Simulation summary

Formula & Space group & Case & Theory & Result & experiment \\
\hline
MgZnSn2O6 & R3 & - & GGA-PBEsol & density 6.165 g/cm³; mean distance to the nearest neighbour 2.037 Å; lattice constant a 5.292 Å; lattice constant c 14.10 Å; mean distance from the Mg site to its 6 nearest neighbours 2.122 Å & - \\
CsCl-type CsAu & Pm-3m & +2.4% uniaxial strain along [001], other dimensions held & r2SCAN+D3(BJ) & calculated band gap 1.3 eV & unstrained CsAu (Pm-3m): band gap 2.5 eV \\
tetragonal WSi2 & - & biaxially strained by -0.5% in the (100) plane & revPBE & density of states within about 0.2 eV of the Fermi level 0.088 states/eV per atom; energy relative to the unstrained cell 1.115 meV/atom; mean in-plane stress, positive in tension -2.633 GPa & - \\
MgZn4O5 & I-4m2 & - & GGA-PBEsol & energy of formation -1.7 eV/atom & - \\
GaS & - & nanosheet, biaxial in-plane strain ε = +3% & DFT-LDA & ionization energy 6.3 eV & - \\
Ti2ZnSn & Pmmm & - & GGA-PBEsol & bulk modulus 118 GPa & - \\
Pt2SSe3 & Cm & biaxially strained by -0.8% in the (100) plane & DFT-LDA & volume 19 Å³/atom & - \\
CdMnCl4 & - & nanosheet, biaxial in-plane strain ε = +2.4% & r²SCAN & net moment 0.8 μB/atom & - \\